Computed values

PET-MAD-S 1.6 (machine-learned potential) gives In2GaSb2As (Cm) a shear modulus (Hill average) of 25.60 GPa, a Young's modulus (Hill average) of 65.24 GPa, a Poisson's ratio (Hill average) of 0.274, a Vickers hardness (empirical estimate) of 3.866 GPa, a longitudinal speed of sound in a polycrystal of 3.837 km/s and a transverse speed of sound in a polycrystal of 2.140 km/s. MACE-MPA-0+D3(BJ) (machine-learned potential) gives CaMgOS (Cm) a shear modulus (Hill average) of 19.60 GPa, a Young's modulus (Hill average) of 53.04 GPa, a highest zone-centre vibration of the computed cell of 516.4 cm⁻¹, a Poisson's ratio (Hill average) of 0.353, a longitudinal speed of sound in a polycrystal of 5.814 km/s and a transverse speed of sound in a polycrystal of 2.774 km/s. RPBE gives KTlBr2 (P-3m1) a shear modulus (Hill average) of 5.68 GPa, a Young's modulus (Hill average) of 14.87 GPa, an elastic constant C11 of 19.03 GPa, an elastic constant C12 of 10.37 GPa and an elastic constant C13 of 8.37 GPa. PET-OMat-S (machine-learned potential) gives W2Mo2Ru3Rh (Pm) a shear modulus (Hill average) of 81.33 GPa, a Young's modulus (Hill average) of 220.9 GPa, a Poisson's ratio (Hill average) of 0.358, a longitudinal speed of sound in a polycrystal of 5.233 km/s, a transverse speed of sound in a polycrystal of 2.459 km/s and an elastic Debye temperature of 334.9 K. GGA-PBE gives Cd2SnGeO6 (R3) a shear modulus (Hill average) of 74.56 GPa, a Young's modulus (Hill average) of 191.7 GPa, an elastic constant C11 of 296.6 GPa, an elastic constant C12 of 128.7 GPa and an elastic constant C13 of 90.26 GPa. SevenNet-0 (machine-learned potential) gives HfCoNiSi2 (I-4m2) a shear modulus (Hill average) of 44.12 GPa, a Young's modulus (Hill average) of 122.0 GPa, an elastic constant C11 of 206.4 GPa, an elastic constant C12 of 147.9 GPa, an elastic constant C13 of 151.3 GPa and an elastic constant C33 of 263.7 GPa. PET-OMAD-S (machine-learned potential) predicts that Sn2NCl (R-3m) has a shear modulus (Hill average) of 19.58 GPa, a Young's modulus (Hill average) of 53.00 GPa, an elastic constant C11 of 77.69 GPa, an elastic constant C12 of 33.41 GPa, an elastic constant C13 of 55.50 GPa and an elastic constant C33 of 137.3 GPa. Measurements on Mg2Si (Fm-3m) find a shear modulus of 47.6 GPa (single crystal, isotropic average of measured single-crystal elastic constants), a Young's modulus of 117.7 GPa, a C11 of 121 GPa, a C12 of 22 GPa and a C44 of 46.4 GPa. GGA-PBE predicts that beta-Mg2Si has a shear modulus (Hill average) of 45.87 GPa, a Young's modulus (Hill average) of 107.5 GPa, an elastic constant C11 of 116.7 GPa, an elastic constant C12 of 23.66 GPa and an elastic constant C44 of 45.44 GPa. MACE-MPA-0 (machine-learned potential) predicts that NbMoCo2Si2 (Pmn2_1) has a shear modulus (Hill average) of 116.1 GPa, a Young's modulus (Hill average) of 300.7 GPa, a Poisson's ratio (Hill average) of 0.295, a longitudinal speed of sound in a polycrystal of 7.168 km/s, a transverse speed of sound in a polycrystal of 3.864 km/s and an elastic Debye temperature of 547.3 K. DFT-LDA gives ordered InP0.25As0.75 (P3m1) (remark: doubtful) a shear modulus (Hill average) of 25.01 GPa, a Young's modulus (Hill average) of 66.12 GPa, an elastic constant C11 of 95.55 GPa, an elastic constant C12 of 53.40 GPa, an elastic constant C13 of 34.45 GPa and an elastic constant C33 of 121.0 GPa. PET-OMat-S (machine-learned potential) predicts that CdBe4S4Te (R3m) has a shear modulus (Hill average) of 28.89 GPa, a Young's modulus (Hill average) of 74.32 GPa, an elastic constant C11 of 133.1 GPa, an elastic constant C12 of 54.12 GPa, an elastic constant C13 of 12.52 GPa and an elastic constant C33 of 109.4 GPa. PET-OMat-S (machine-learned potential) predicts that LaBiAl2O6 (R3) has a shear modulus (Hill average) of 95.09 GPa, a Young's modulus (Hill average) of 237.1 GPa, an elastic constant C11 of 314.5 GPa, an elastic constant C12 of 113.0 GPa, an elastic constant C13 of 62.84 GPa and an elastic constant C33 of 301.7 GPa. PET-MAD-S 1.6 (machine-learned potential) predicts that ordered Sn0.25Ge0.125Si0.625 (P3m1) has a shear modulus (Hill average) of 35.27 GPa, a Young's modulus (Hill average) of 90.28 GPa, an elastic constant C11 of 111.7 GPa, an elastic constant C12 of 44.82 GPa, an elastic constant C13 of 39.48 GPa and an elastic constant C33 of 146.8 GPa. MACE-MPA-0 (machine-learned potential) gives Fe5CuSe6 (R-3) a shear modulus (Hill average) of 29.73 GPa, a Young's modulus (Hill average) of 75.61 GPa, an elastic constant C11 of 99.65 GPa, an elastic constant C12 of 40.45 GPa, an elastic constant C13 of 30.26 GPa and an elastic constant C33 of 96.35 GPa. PET-MAD-S 1.6 (machine-learned potential) predicts that ordered Sn0.25Ge1.75Pb (Cm) has a shear modulus (Hill average) of 21.00 GPa and a Young's modulus (Hill average) of 54.92 GPa. MACE-MPA-0 (machine-learned potential) predicts that WReO6 (P4/mmm) has a shear modulus (Hill average) of 115.7 GPa, a Young's modulus (Hill average) of 293.1 GPa, an elastic constant C11 of 359.8 GPa, an elastic constant C12 of 237.9 GPa, an elastic constant C13 of 32.30 GPa and an elastic constant C33 of 561.0 GPa. GGA-PBE predicts that Ba2ZrHfO6 (P4/mmm) has a shear modulus (Hill average) of 97.30 GPa, a Young's modulus (Hill average) of 241.2 GPa, an elastic constant C11 of 301.6 GPa, an elastic constant C12 of 80.66 GPa and an elastic constant C13 of 80.64 GPa. PET-MAD-S 1.6 (machine-learned potential) predicts that AgAlB4C4 (P2/m) has a shear modulus (Hill average) of 76.45 GPa and a Young's modulus (Hill average) of 196.3 GPa. MACE-MPA-0 (machine-learned potential) gives HfMoC (Pnma) a shear modulus (Hill average) of 48.96 GPa and a Young's modulus (Hill average) of 135.0 GPa. Stillinger-Weber (force field) gives CdHg3Zn2Te6 (P3m1) a shear modulus (Hill average) of 17.02 GPa, a Young's modulus (Hill average) of 45.51 GPa, an elastic constant C11 of 74.85 GPa, an elastic constant C12 of 36.71 GPa, an elastic constant C13 of 31.57 GPa and an elastic constant C33 of 69.28 GPa. SevenNet-0 (machine-learned potential) predicts that Sc2InGaS6 (R3) has a shear modulus (Hill average) of 24.57 GPa, a Young's modulus (Hill average) of 66.56 GPa, an elastic constant C11 of 113.4 GPa, an elastic constant C12 of 65.30 GPa, an elastic constant C13 of 55.06 GPa and an elastic constant C33 of 109.8 GPa. EAM (force field) gives PtCu3 (Pm-3m) (on the lattice of PtNi3) a shear modulus (Hill average) of 64.78 GPa, a Young's modulus (Hill average) of 175.5 GPa, an elastic constant C11 of 245.3 GPa, an elastic constant C12 of 179.7 GPa, an elastic constant C44 of 101.9 GPa and a Poisson's ratio (Hill average) of 0.355. PET-OMAD-S (machine-learned potential) gives Mg2HgSeTe2 (I-4m2) a shear modulus (Hill average) of 10.70 GPa, a Young's modulus (Hill average) of 29.42 GPa, an elastic constant C11 of 58.06 GPa, an elastic constant C12 of 27.38 GPa, an elastic constant C13 of 35.45 GPa and an elastic constant C33 of 42.35 GPa. SevenNet-0 (machine-learned potential) predicts that ordered ZnSe0.5Te0.5 (P3m1) has a shear modulus (Hill average) of 14.30 GPa, a Young's modulus (Hill average) of 38.86 GPa, an elastic constant C11 of 65.98 GPa, an elastic constant C12 of 38.67 GPa, an elastic constant C13 of 30.31 GPa and an elastic constant C33 of 83.29 GPa.